DFT-LDA gives cubic CrF4In (#215) a cell volume per atom of 19 Å³/atom.

DFT (PBE) gives HfTaTi2Si4 (Pmmm) a cell volume per atom of 16 Å³/atom.

DFT (r2SCAN) predicts that hexagonal CaGeHgSb2 (#187) has a cell volume per atom of 31 Å³/atom.

DFT (PBE) predicts that monoclinic C5Fe11Mo6 (#12) has a cell volume per atom of 11 Å³/atom.

DFT (PBEsol) gives orthorhombic AlC2InTi6 (#51) ((100) in-plane biaxial strain of -1.5%) a cell volume per atom of 14 Å³/atom.

PBE+U gives trigonal Al2Ge4Mn3O14 (#150) a cell volume per atom of 12 Å³/atom.

PBE+U predicts that monoclinic FFe4O5Rb (#12) has a cell volume per atom of 13 Å³/atom.

WC gives monoclinic HfMoN4Nb2 (#10) a cell volume per atom of 11 Å³/atom.

PET-OMAD-S (machine-learned potential) predicts that monoclinic As2BaGa2 (#14) has a cell volume per atom of 25 Å³/atom. Experiment gives it a volume of 25.62 Å³/atom (200 K, diffraction).

Vashishta (force field) gives hexagonal silicon dioxide (#182) ((10-10) in-plane biaxial strain of -1.2%) a cell volume per atom of 15 Å³/atom. In experiments on unstrained SiO2 (P3221), the volume is 12.54 Å³/atom (diffraction).

PBE+U predicts that Sr2TiSnO6 (P4/mmm) (at 8 GPa) has a cell volume per atom of 12 Å³/atom.

DFT (PBE) gives fluorite-type SnO2 (Fm-3m) a cell volume per atom of 11 Å³/atom. When SnO2 (P42/mnm) is measured, the volume is 11.91 Å³/atom (diffraction).

DFT (PBE) predicts that aluminium nitride (uniaxial strain ε = -3% along [11-20]) has a cell volume per atom of 10 Å³/atom. Experiment gives unstrained AlN (P63mc) a volume of 10.43 Å³/atom (diffraction).

DFT (PBE) gives antifluorite dipotassium sulfide a cell volume per atom of 34 Å³/atom. In experiments on it, the volume is 33.65 Å³/atom (diffraction).

DFT (PBE) predicts that tetragonal silicon(IV) sulfide has a cell volume per atom of 23 Å³/atom. Experiment gives it a volume of 21.34 Å³/atom (diffraction).

PET-MAD-S 1.6 (machine-learned potential) gives orthorhombic Al4AsP2Sb (#25) a cell volume per atom of 23 Å³/atom.

DFT (PBE) gives tetragonal Nb2P3Ta (#139) a cell volume per atom of 16 Å³/atom.

DFT (PBEsol) gives BaAl2ZrO6 (I-42m) a cell volume per atom of 11 Å³/atom.

r2SCAN+rVV10 predicts that hexagonal ordered Ta0.5Nb0.5P (#187) has a cell volume per atom of 16 Å³/atom.

PET-OMat-S (machine-learned potential) gives Sc2GaAlO6 (Cm) a cell volume per atom of 11 Å³/atom.

DFT (r2SCAN) predicts that CuAu-ordered GaSb0.5As0.5 (#115) ((100) in-plane biaxial strain of +1.6%) has a cell volume per atom of 26 Å³/atom.

DFT (PBEsol) predicts that hexagonal niobium monoarsenide (#194) has a cell volume per atom of 17 Å³/atom. As measured, NbAs (I41md) has a volume of 17.39 Å³/atom (diffraction).

PBE+rVV10L gives cubic Ga4Mn (#229) a cell volume per atom of 17 Å³/atom.

PET-OMat-S (machine-learned potential) gives HgCd2STe2 (P3m1) a cell volume per atom of 33 Å³/atom.